Simulation summary

In<sub>2</sub>Ge<sub>4</sub>O<sub>11</sub> (P-1, no. 2) by r2SCAN+D3(BJ) -> volume 15.6 Å³/atom
Au2O3Br (R-3m) by WC -> volume 16.4 Å³/atom
CuCrO<sub>2</sub> (C2/m, no. 12), ε<sub>biax</sub> = +1% in the (001) plane by PBEsol -> volume 10.6 Å³/atom; vs experiment: unstrained CuCrO2 (R-3m): volume = 10.91 Å³/atom (diffraction)
2H-GaP by PBEsol -> volume 20.1 Å³/atom; vs experiment: GaP (F-43m): volume = 20.24 Å³/atom (diffraction)
Na<sub>3</sub>ScF<sub>2</sub>I<sub>4</sub> (I4/mmm, no. 139) by PBE -> volume 44.7 Å³/atom
Ga2Al2SnO8 (C2/m), +1% biaxial strain in the (100) plane by PET-OMat-S (machine-learned potential) -> volume 11.7 Å³/atom
LaYSc<sub>2</sub>O<sub>6</sub> (R32, no. 155) by r2SCAN -> volume 12.9 Å³/atom
WSTe (R3m), +1% biaxial strain in the (0001) plane by r2SCAN+rVV10 -> volume 21.8 Å³/atom